Computed values

With HSEsol, we obtain for tetragonal bismuth(III) oxybromide a calculated E$_{gap}$ of 3.05 eV. In the lab, BiOBr (P4/nmm) shows a band gap of 2.83 eV (powder, diffuse reflectance).
With DFT-PBEsol, we obtain for LiAgCu$_{2}$Se$_{2}$ (P4/nmm) a theoretical density of 6.83 g/cm3 and a Fermi-level density of states of 0.05 per eV per atom.
With DFT (r2SCAN), we obtain for MgNi$_{2}$O$_{3}$ (I4/mmm) an E$_{form}$ of -1.78 eV/atom.
With PBE force theorem, we obtain for MnCrS$_{2}$Cl (Pnma) (transition: Curie) a Curie–Weiss temperature from the magnetic force theorem of -398 K.
With DFT (r2SCAN), we obtain for GdBiO$_{3}$ (R$\bar{3}$) a V/N of 15.9 Å^3/atom.
With DFT (r2SCAN), we obtain for Rh$_{3}$PtAl$_{4}$ (I4/mmm) a V/N of 13.5 Å^3/atom.
With DFT (r2SCAN), we obtain for Sc$_{2}$MnOs (Fm$\bar{3}$m) a theoretical density of 7.95 g/cm3, a cohesive energy of the solid of 5.18 eV/atom and a Fermi-level density of states of 0.31 per eV per atom.
With r2SCAN+rVV10, we obtain for MnBr$_{2}$·2H$_{2}$O (C2/m) a maximum local magnetic moment of 4.14 μ_B, a magnetization of 0.00 T and a ferromagnetic stabilization energy relative to the lowest competing magnetic order of -7 meV per magnetic atom.
With r2SCAN+U+rVV10, we obtain for Mn$_{3}$Cl$_{8}$ (C2/m) an E$_{form}$ of -1.33 eV/atom.
With r2SCAN+U, we obtain for MnSO4·H2O (C2/c) a calculated E$_{gap}$ of 4.51 eV.
Calculations on MgHfF6 (R-3) with DFT (r2SCAN) yield a theoretical density of 4.32 g/cm3, an energy relative to competing phases of -12 meV per atom and a cohesive energy of the solid of 5.67 eV/atom.
With r2SCAN+U, we obtain for NaMn2F6 (Pc) (remark: the magnetic order is undecided) a magnetization M of 1.00 μ_B/atom.